DFT results

- CdGa₂SiO₆ (No. 164): r2SCAN a-axis length 2.993 Å, unit-cell edge length c 14.73 Å
- YMnPdSi₂ (100) surface (No. 119), slab thickness = 6.0 Å: PET-OMat-S (machine-learned potential) surface energy per unit area 1.6 J m-2
- Zn₂SSe (No. 25), Te_S defect (site 1 of 3), 1/6 substitution: PBEsol energy of substitution 1.1 eV
- cubic Laves phase NdPt₂: PBEsol a-axis length 7.661 Å; vs experimental value: a = 7.694 Å (C15 Cu2Mg type)
- GaAl₃Sb₂As₂ (No. 38): r2SCAN formation energy from the elements -0.4 eV/atom
- Sr₄SnSiO₈ (No. 22): PBEsol+D3(BJ) computed energy gap 2.7 eV
- CaIrP (No. 109): vdW-DF-C09 (remark: doubtful: it includes the strain energy of another functional's geometry) formation energy from the elements -1.0 eV/atom
- BaMg₂MnSe₄ (No. 63), neutral Krᵢ defect, cell size N_atoms = 32: PBEsol+DMFT largest long-lived d-shell local moment in the paramagnetic state 4.745 μ_B, maximum short-time (τ = 0) d-shell moment 4.771 μ_B
- SrScAgSeTe₂ (No. 63): r2SCAN CBM effective mass 0.61 m_e
- Cu2ZnSnS4 (I-42m): GW (G0W0 from r²SCAN) computed largest energy gap near the Fermi level 0.537 eV, computed HOMO-LUMO energy gap ΔEHL 0.537 eV
- tetragonal tungsten trioxide (No. 130), Co_W defect, 1/8 substitution: PBEsol+SOC net spin magnetic moment per cell 3.002 μ_B, maximum spin magnetic moment on a single atom 1.056 μ_B, maximum magnitude of the site-projected orbital moment 0.009 μ_B
- B20 PtAl (001) surface (No. 198), slab thickness = 4.9 Å: r2SCAN computed energy gap 0.0 eV; vs experimental value: bulk PtAl (P213): band gap = 0 eV (a metal, no gap)
- Hf₆Fe₅Ni (No. 71): HSE06 density of states within about 0.4 eV of the Fermi energy 0.393 states/eV per atom
- Ti5WGe2Si2 (Cmmm), (100) surface, 3.5 Å film: HSEsol density of states within about 0.2 eV of the Fermi energy 0.714 states/eV per atom
- In₄Ga₄P₃As₅ (No. 156): r²SCAN0 computed largest energy gap near the Fermi level 1.535 eV, computed HOMO-LUMO energy gap ΔEHL 1.535 eV
- BaAgBiSe₃ (010) surface (No. 11), slab thickness = 8.5 Å: WC ionization potential 4.8 eV